We ran rev-vdW-DF2 on Ti2CTe2 in I4/mmm and found that its volume is 22.3 Å³ per atom.
When AgInW₂O₈ in P2/c, no. 13 (-2.4% biaxial strain parallel to (001)) is calculated with MACE-MPA-0 (machine-learned potential), the volume is 13.0 Å³ per atom. Experimentally, unstrained AgInW2O8 (P2/c) has a volume of 12.95 Å³/atom (diffraction).
When Sr₂PbSnO₆ in P4/mmm, no. 123 is calculated with PBE, the volume is 15.2 Å³ per atom.
When HfVB₂ in Pmc2₁, no. 26 is calculated with PET-MAD-S 1.6 (machine-learned potential), the volume is 11.0 Å³ per atom.
We ran PBE on ScPt₂In₃ in R3m, no. 160 and found that its volume is 22.5 Å³ per atom.
We ran PBE on SnSiC2 in P3m1 (P3m1 order with 12% unlike pairs) and found that its volume is 13.4 Å³ per atom.
When Cu2GaAlS4 in I-4 (+0.75% biaxial strain in the (001) plane) is calculated with PET-OMAD-S+D3(BJ) (machine-learned potential), the volume is 17.7 Å³ per atom.
We ran rev-vdW-DF2 on Sn₂Ge₂SeTe₃ in Pm, no. 6 and found that its volume is 29.0 Å³ per atom.
When BaPbZr₂O₆ in P4mm, no. 99 is calculated with MACE-MPA-0 (machine-learned potential), the volume is 15.3 Å³ per atom.
When InGaS₃ in R3c, no. 161 is calculated with SevenNet-0 (machine-learned potential), the volume is 21.5 Å³ per atom.
When Ba₃SrNb₂O₉ in P6₃/mmc, no. 194 (uniaxially strained by -0.75% along [11̄00]) is calculated with PBEsol, the volume is 16.4 Å³ per atom. Experimentally, unstrained Ba3SrNb2O9 (P63/mmc) has a volume of 16.33 Å³/atom (diffraction).
We ran MACE-MPA-0 (machine-learned potential) on MgZnO₂ in R3m, no. 160 (+0.5% biaxial strain parallel to (0001)) and found that its volume is 12.4 Å³ per atom.
When AgCl in P6₃/mmc, no. 194 is calculated with PBE, the volume is 26.7 Å³ per atom. When AgCl (Fm-3m) is measured, the volume is 21.33 Å³/atom (diffraction).
We ran Stillinger-Weber (force field) on HgCdTe₂ in Ima2, no. 46 and found that its volume is 33.8 Å³ per atom.
We ran MACE-MPA-0 (machine-learned potential) on rhombohedral NaAsF₆ in R3̄, no. 148 and found that its volume is 14.1 Å³ per atom.
We ran PBEsol on NaLiBi₂Se₄ in P4mm, no. 99 and found that its volume is 25.5 Å³ per atom.
When YPtMg in P6̄2m, no. 189 is calculated with PET-OMat-S (machine-learned potential), the volume is 21.4 Å³ per atom.
When HgZn₂Sn in F4̄3m, no. 216 (at a pressure of 3 GPa) is calculated with PET-OMat-S (machine-learned potential), the volume is 20.5 Å³ per atom.
We ran PBE on CsCl-type TiRu (at a pressure of 6 GPa) and found that its volume is 14.3 Å³ per atom. When TiRu (Pm-3m) at ambient pressure is measured, the volume is 14.42 Å³/atom (diffraction).
We ran LDA on EuGe2-type CaSi₂ in P3̄m1, no. 164 and found that its volume is 20.3 Å³ per atom. In the lab, CaSi2 (P-3m1) shows a volume of 22.25 Å³/atom (diffraction).
When TaMo₂CN₂ in Cm, no. 8 is calculated with PET-OMat-S (machine-learned potential), the volume is 10.5 Å³ per atom.
When In₄GaSb₅ in Imm2, no. 44 is calculated with LDA, the volume is 32.5 Å³ per atom.
We ran PET-OMAD-S (machine-learned potential) on CdZnSeTe in P3m1, no. 156 (+1.5% biaxial strain parallel to (112̄0)) and found that its volume is 28.5 Å³ per atom.
We ran GFN1-xTB (tight binding) on SiGe₁₅ in P3m1, no. 156 (-1% biaxial strain parallel to (0001)) and found that its volume is 23.9 Å³ per atom.
When NiAl in R3̄m, no. 166 is calculated with LDA, the volume is 11.9 Å³ per atom. When NiAl (Pm-3m) is measured, the volume is 11.96 Å³/atom (diffraction).
We ran PBE on Li₅TaO₅ in C2/m, no. 12 (uniaxially strained by +0.75% along [100]) and found that its volume is 10.0 Å³ per atom.
We ran MACE-MPA-0 (machine-learned potential) on InGaAl₂O₆ in R3, no. 146 and found that its volume is 10.0 Å³ per atom.
When MgZn₃O₄ in P3m1, no. 156 (-1% biaxial strain parallel to (0001)) is calculated with PBEsol, the volume is 11.7 Å³ per atom.
We ran PET-OMat-S+D3(BJ) (machine-learned potential) on InGaSSe in P6̄m2, no. 187 and found that its volume is 25.3 Å³ per atom.
We ran LDA on CdHg₅Te₆ in C2, no. 5 (+2% biaxial strain parallel to (001)) and found that its volume is 29.8 Å³ per atom.
When VWO₅ in I4mm, no. 107 is calculated with PET-MAD-S 1.6 (machine-learned potential), the volume is 16.5 Å³ per atom.
We ran PBE on Ho2FeSi3 in P63/mmc and found that its volume is 18.2 Å³ per atom.